According to PBEsol, LuInSe2 (R-3m) has a V/N of 26.2 Å3/atom.

According to LDA, tetragonal CdPbAs2 (P-4m2, no. 115) has a V/N of 28.4 Å3/atom.

At the r2SCAN level, MgCd3Te4 (R3m) shows a V/N of 34.9 Å3/atom.

At the r²SCAN+rVV10 level, monoclinic Ca2PbSnO6 (P21/c, no. 14) shows a V/N of 12.9 Å3/atom.

According to rVV10, Mg3IrGa3Ge2 (P-62m) has a V/N of 18.7 Å3/atom.

At the GFN1-xTB (tight binding) level, zinc-blende BeSe (F-43m, no. 216) (under biaxial strain of -1.5% in the (001) plane) shows a V/N of 16.7 Å3/atom.

According to PBEsol, hexagonal TiNb5 (P-6m2, no. 187) has a V/N of 17.6 Å3/atom.

At the HSE06 level, Gd3ZrO (P-4m2) (-3% uniaxial strain along [001]) shows a V/N of 23.7 Å3/atom.

According to PBEsol, monoclinic MgCdSn2SbAs3 (Cm, no. 8) has a V/N of 29.2 Å3/atom.

According to r2SCAN, rhombohedral Mo4SnPb3O16 (R3, no. 146) has a V/N of 16.4 Å3/atom.

According to r2SCAN, monoclinic Sc2O2S (C2/c, no. 15) has a V/N of 13.9 Å3/atom. In experiments on Sc2O2S (P63/mmc), the volume is 13.43 Å³/atom (diffraction).

At the PET-OMat-S (machine-learned potential) level, rhombohedral MgRh5 (R32, no. 155) (under biaxial strain of -1.2% in the (0001) plane) shows a V/N of 14.2 Å3/atom.

At the PBEsol level, trigonal Ti2W4CN5 (P3m1, no. 156) shows a V/N of 9.9 Å3/atom.

According to GFN1-xTB (tight binding), rhombohedral PbSi4C5 (R3m, no. 160) has a V/N of 12.3 Å3/atom.

At the r²SCAN0 level, rhombohedral KSnBr3 (R3c, no. 161) shows a V/N of 39.4 Å3/atom.

According to PBEsol, 2H-SiC (P63mc) (-1.5% biaxial strain in the (11-20) plane) has a V/N of 10.1 Å3/atom. Experimentally, unstrained SiC (P63mc) has a volume of 10.34 Å³/atom (diffraction).